First-principles data

Calculations on ordered Hf0.25Ti0.75O2 in Cmmm, #65 (-1% biaxial strain parallel to (001)) with PBEsol yield a longest Ti–neighbour distance in the first coordination sphere of 1.988 Å and an ε_zz (z normal to the (001) plane) of 0.672 %.

As measured, Co2GeMn (Fm-3m) has an ordered moment of 3.25 μB (for Mn, XMCD). With PBEsol, we obtain for L21 Co2GeMn a DOS within ~0.2 eV of E_F of 0.318 states/eV per atom, an average v_F of 5.074 10⁵ m/s, a spin polarization near the Fermi level of 97.52 % and a maximum local spin moment of 2.908 μ_B.

Calculations on NbSSe7W3 in P3m1, #156 (uniaxial strain ε = +2% along [1-100]) with PBE+D3(BJ) yield an atomic volume of 20.1 Å^3/atom.

As measured, Ag (Fm-3m) has a volume of 17.05 Å³/atom (293 K, diffraction). Calculations on face-centered cubic Ag with GFN1-xTB (tight binding) yield an atomic volume of 18.9 Å^3/atom.

Calculations on O8WZn6 in Fm-3m, #225 (at a pressure of 4 GPa) with r2SCAN+rVV10 yield an atomic volume of 10.4 Å^3/atom.

With PBE, we obtain for ordered MoS1.5Te0.5 in P3m1, #156 a calculated electronic band gap of 0.22 eV.

With PW91, we obtain for ordered GaP0.6As0.4 in R3m, #160 (-1.2% biaxial strain parallel to (0001)) an orientationally averaged effective hole mass (harmonic average) of 0.150 m₀.

Measurements on unstrained CaF2 (fluorite, Fm-3m) find a highest zone-centre phonon of 320 cm⁻¹ (Raman spectroscopy). With PBE, we obtain for fluorite CaF2 (uniaxial strain ε = -0.75% along [110]) (remark: without LO-TO splitting) a top zone-centre optical mode of 310 cm⁻¹.

Calculations on AlGa5N3Sb3 in Pm, #6 (+2% biaxial strain parallel to (010)) with PBE yield an atomic volume of 23.7 Å^3/atom.

Experimentally, O2Sn (P42/mnm) at ambient pressure has a band gap of 3.6 eV (bulk). With HSE06@PBE, we obtain for pyrite-type O2Sn (at a pressure of 6 GPa) a calculated electronic band gap of 2.50 eV.

With PBE, we obtain for Ge6NbTa2 in C222, #21 a DOS within ~0.2 eV of E_F of 0.389 states/eV per atom.

Calculations on B4N3P in Cm (-0.75% biaxial strain in the (001) plane) with PBEsol yield an atomic volume of 7.2 Å^3/atom.

Calculations on an ultrathin sheet of In2Te3 (same cell size and shape as Sb2Te3) with PBE+D3 yield an IP of 4.74 eV.

Calculations on CdI2-type Te2Ti (at a pressure of 1 GPa) with optB88-vdW yield a DOS within ~0.2 eV of E_F of 0.461 states/eV per atom and an average v_F of 4.645 10⁵ m/s.

With SevenNet-0 (machine-learned potential), we obtain for full-Heusler AlCo2Fe a G_VRH of 61.26 GPa, a Young's modulus (Voigt–Reuss–Hill average) of 165.5 GPa, a second-order elastic constant C11 of 228.8 GPa, a second-order elastic constant C12 of 163.4 GPa, a second-order elastic constant C44 of 93.12 GPa and a Poisson's ratio ν_H in the Hill approximation of 0.351.

With PBE, we obtain for δ-AuSn in P6_3/mmc, #194 (at a pressure of 1 GPa) a DOS within ~0.2 eV of E_F of 0.331 states/eV per atom and an average v_F of 11.54 10⁵ m/s.

In experiments on unstrained HfO2 (phase not stated), the electronic permittivity is 4 (refractive index squared) and the refractive index is 1.95 (infrared). Calculations on HfO2 in P4_2/mnm, #136 (same cell size and shape as TiO2) with LDA yield a lowest Γ-point phonon frequency excluding acoustic modes (imaginary reported as negative) of -228.8 cm⁻¹, a mean electronic dielectric constant ε_∞ of 4.854, a mean long-wavelength refractive index of 2.203 and a linear birefringence (e-ray index minus o-ray index) of 0.072.

With B3LYP, we obtain for La2NbO8Ta in C2, #5 a calculated smallest direct gap of 5.846 eV.

Calculations on AsBiO4 in P-4m2, #115 (same cell size and shape as BiVO4) with PBE yield a DOS within ~0.2 eV of E_F of 0.487 states/eV per atom.

Experiment gives Si (Fd-3m) a volume of 20.02 Å³/atom (diffraction). Calculations on diamond cubic Si with r2SCAN yield an atomic volume of 20.2 Å^3/atom.

Calculations on LaNaO6Zr2 in P4/mmm, #123 with MACE-MPA-0 (machine-learned potential) yield a bulk modulus B of 166 GPa.

With PBEsol, we obtain for Fe3GeMn3Sn in P-6m2, #187 (at a pressure of 10 GPa) an atomic volume of 11.7 Å^3/atom.

In the lab, CuI (F-43m) shows a static permittivity of 6.5. Calculations on γ-CuI in F-43m, #216 with PBEsol (remark: doubtful) yield an ε(0) of 7.7.

With r2SCAN+rVV10, we obtain for AgAl in P-6m2, #187 a DOS within ~0.2 eV of E_F of 0.216 states/eV per atom, an average v_F of 10.41 10⁵ m/s, a direction-averaged Drude plasma frequency of 6.679 eV, an ab-plane unscreened plasma frequency of 6.643 eV, a bare c-axis plasma frequency ω_p,c of 6.752 eV and a direction-averaged ρλ of 13.31 10⁻¹⁶ Ω m².

Calculations on zincblende InP in F-43m, #216 (uniaxial strain ε = -0.75% along [110]) with PBEsol yield a strain energy E_s of 0.404 meV atom⁻¹ and a uniaxial stress σ (positive in tension) of -0.667 GPa.

Calculations on PdNiGe2 in Pmn21 (-1.6% biaxial strain in the (010) plane) with optB86b-vdW yield a DOS within ~0.2 eV of E_F of 0.279 states/eV per atom, a strain energy E_s of 3.133 meV atom⁻¹ and a half-trace of the in-plane stress tensor (compression negative) of -2.018 GPa.

Calculations on HfZrSiGeO8 in I-4m2 with LDA yield a calculated electronic band gap of 4.96 eV.

Experiment gives unstrained MnSe (P63mc) a volume of 24.70 Å³/atom (diffraction). With MACE-MPA-0 (machine-learned potential), we obtain for MnSe in P63/mmc (+1.2% biaxial strain in the (11-20) plane) (remark: not the ground state) an atomic volume of 20.4 Å^3/atom.

Calculations on HfSe8Ti2Zr in P422, #89 with PBEsol yield an enthalpy of formation of -0.95 eV per atom.

Experiment gives CsI3Mn (P63/mmc) a = 8.18, c = 6.95 Å (single crystal, X-ray diffraction). With r2SCAN, we obtain for CsI3Mn in P6_3/mmc, #194 a lattice parameter a of 8.283 Å, a c lattice constant of 6.946 Å, a ρ_calc of 4.575 g/cc and an average nearest-neighbor distance ⟨d_NN⟩ of 3.155 Å.

Calculations on an ultrathin sheet of ordered W0.5Mo0.5S2 (biaxial strain ε_∥ = +1%) with PBE yield an electron affinity χ of 4.28 eV.

Calculations on CuInO4Sc2 in P-6m2, #187 with MACE-MPA-0 (machine-learned potential) yield an enthalpy of formation of -2.56 eV per atom.